According to r²SCAN+D3(BJ), Sn$_2$Pt$_2$S$_7$Se in Cm (+3% uniaxial strain along [100]) has a volume per atom of 22.1 Å3/atom.

According to PET-OMat-S (machine-learned potential), Ti$_2$Ag in I4/mmm has a volume per atom of 17.3 Å3/atom.

At the MACE-MPA-0 (machine-learned potential) level, ordered Hf$_{0.5}$Ti$_{0.5}$O$_2$ in Cm (+3% biaxial strain in the (010) plane) shows a volume per atom of 14.1 Å3/atom.

According to EAM (force field), MoSi2-type TaNi$_2$ (at 9 GPa) (remark: doubtful: it relaxed to a cell whose proportions differ from the given one's by over 8%) has a volume per atom of 11.9 Å3/atom. Experimentally, TaNi2 (I4/mmm) at ambient pressure has a volume of 13.11 Å³/atom (diffraction).

At the PBE level, Ga$_3$AlP$_3$As in Cm (+2% biaxial strain in the (001) plane) shows a volume per atom of 22.1 Å3/atom.

According to PBEsol, TlGeN$_2$ in P6$_3$/mmc has a volume per atom of 16.3 Å3/atom.

At the PBEsol level, GdRu$_2$Si$_2$ in I4/mmm shows a volume per atom of 16.4 Å3/atom.

According to PET-OMat-S (machine-learned potential), RuNiAl$_4$ in I4/mmm (-1.5% biaxial strain in the (001) plane) has a volume per atom of 15.8 Å3/atom.

According to SevenNet-0 (machine-learned potential), Pb$_6$OSe$_5$ in C2/m has a volume per atom of 28.7 Å3/atom.

According to EAM (force field), ZrCuPb$_2$ in P4/nmm (+3.6% biaxial strain in the (001) plane) (remark: doubtful: it relaxed to a cell whose proportions differ from the given one's by over 8%) has a volume per atom of 25.2 Å3/atom.

At the PET-OMAD-S (machine-learned potential) level, Nb4C3N in Pm-3m shows a volume per atom of 10.9 Å3/atom.

At the PET-OMat-S+D3(BJ) (machine-learned potential) level, β-Ga2O3 in C2/m shows a volume per atom of 10.8 Å3/atom. Experimentally, Ga2O3 (C2/m) has a volume of 10.44 Å³/atom (273 K, diffraction).